DFT results

Compound  Symmetry  System  experiment  Theory  Remark  Result
silicon diselenide  P21/c, no. 14  -  SiSe2 (phase not stated): band gap = 2.4 eV  r2SCAN+D3(BJ)  -  computed widest gap near the Fermi level 2.689 eV; computed gap between filled and empty levels 2.689 eV
Sr2In4O7N  P1  far pair  -  hybrid DFT (HSE06)  doubtful: the cell isn't fully relaxed  computed widest gap near the Fermi level 2.018 eV; computed gap between filled and empty levels 2.018 eV; net spin moment of the cell 2 μB; largest spin moment on one atom 0.757 μB; interaction energy of the pair (negative for attraction) 0.026 eV
β-cristobalite silica  I-42d, no. 122  Na atom occupying a Si lattice site, 1 in every 16 substituted  undoped SiO2 (phase not stated): band gap = 9.0 eV (300 K)  hybrid DFT (HSE06)  -  computed widest gap near the Fermi level 4.723 eV; computed gap between filled and empty levels 0.256 eV; net spin moment of the cell 3 μB; largest spin moment on one atom 0.549 μB
Ca6SeTe5  C2/m  I substituting for Te (site 1 of 3), 1 in 20  -  hybrid DFT (HSE06)  -  computed widest gap near the Fermi level 2.410 eV; computed gap between filled and empty levels 0.000 eV
LiNbO3-type ZnSnO3  R3c  Zr substituting for Sn, 1 in 8  undoped ZnSnO3 (R3c): band gap = 3.4 eV  DFT (r2SCAN)  -  computed widest gap near the Fermi level 2.334 eV; computed gap between filled and empty levels 2.334 eV
AsNbO4  P-1, no. 2  Sn atom occupying an As lattice site, 1 in every 6 substituted  -  r2SCAN+rVV10  -  computed widest gap near the Fermi level 1.355 eV; computed gap between filled and empty levels 0.598 eV
orthorhombic copper germanate  -  -  optical gap = 3.5 eV (roughly, at an unstated temperature, from the absorption edge)  HSEsol  not the ground state  computed widest gap near the Fermi level 3.205 eV; computed gap between filled and empty levels 3.205 eV; largest spin moment on one atom 0.743 μB
ZnSn2CdO4  Pm, no. 6  F atom occupying an O lattice site (next to 1 Cd and 3 Sn), 1 in every 16 substituted  -  HSE06+D3(BJ)  -  computed widest gap near the Fermi level 0.777 eV; computed gap between filled and empty levels 0.000 eV
In6P5As  P-4m2, no. 115  -  -  HISS  -  computed widest gap near the Fermi level 1.667 eV; computed gap between filled and empty levels 1.667 eV
SnPb3S2Se2  Pmm2, no. 25  -  -  DFT (r2SCAN)  -  computed widest gap near the Fermi level 0.231 eV; computed gap between filled and empty levels 0.231 eV
ZrSrGeO5  C2/c, no. 15  -  -  evGW@r2SCAN  -  computed widest gap near the Fermi level 6.507 eV; computed gap between filled and empty levels 6.507 eV
BaSrBiAt  R3m  Na substituting for Sr, 1 in 7  -  hybrid DFT (HSE06)  -  computed widest gap near the Fermi level 1.042 eV; net spin moment of the cell 1 μB; largest spin moment on one atom 0.100 μB
RhCuF6  P-31c, no. 163  O atom occupying a F lattice site, 2.78% O doping  -  hybrid DFT (HSE06)  doubtful: the cell isn't fully relaxed  computed widest gap near the Fermi level 1.044 eV; computed gap between filled and empty levels 1.044 eV; net spin moment of the cell 13 μB; largest spin moment on one atom 1.226 μB
LN-type zinc metatitanate  -  -  ZnTiO3 (R-3): band gap = 3.06 eV  TPSSh  -  computed widest gap near the Fermi level 4.004 eV; computed gap between filled and empty levels 4.004 eV
LaNaC2O6  Pmc21, no. 26  Lu atom occupying a La lattice site, 1 in every 4 substituted  -  DD-r2SCANH  -  computed widest gap near the Fermi level 8.695 eV; computed gap between filled and empty levels 8.695 eV
SnSb2Te4  R-3m, no. 166  -  -  DFT (r2SCAN)  -  computed widest gap near the Fermi level 0.413 eV; computed gap between filled and empty levels 0.413 eV
MgCd7O8  P3m1  -  -  hybrid DFT (HSE06)  -  computed widest gap near the Fermi level 1.460 eV; computed gap between filled and empty levels 1.460 eV
Sr4GeS5  I4, no. 79  -  -  DFT-LDA  -  computed widest gap near the Fermi level 2.322 eV; computed gap between filled and empty levels 2.322 eV
LiSbS2  R-3, no. 148  neutral S vacancy (6-fold site), 48-atom supercell  -  PBEsol+D3(BJ)  -  computed widest gap near the Fermi level 0.515 eV; computed gap between filled and empty levels 0.515 eV
Ga2AlSb3  Pmm2  Sn substituting for Ga (site 2 of 3), 1 in 8  -  hybrid DFT (HSE06)  -  computed widest gap near the Fermi level 0.777 eV; computed gap between filled and empty levels 0.000 eV
YHBrI  -  neutral H vacancy in a sheet, 36-atom cell  -  vdW-DF2  -  computed widest gap near the Fermi level 1.983 eV; computed gap between filled and empty levels 0.612 eV
Zn8S4Se3Te  P3m1, no. 156  -  -  DD-PBE0+SOC  -  computed widest gap near the Fermi level 0.955 eV; computed gap between filled and empty levels 0.955 eV
CsLiHgSe2  C2/m  neutral Cs interstitial, 30-atom cell  -  hybrid DFT (HSE06)  -  computed widest gap near the Fermi level 2.666 eV; computed gap between filled and empty levels 0.000 eV
SrAsH  P21/m, no. 11  neutral Sr vacancy, 48-atom supercell  -  DFT-LDA  -  computed widest gap near the Fermi level 0.631 eV; computed gap between filled and empty levels 0.000 eV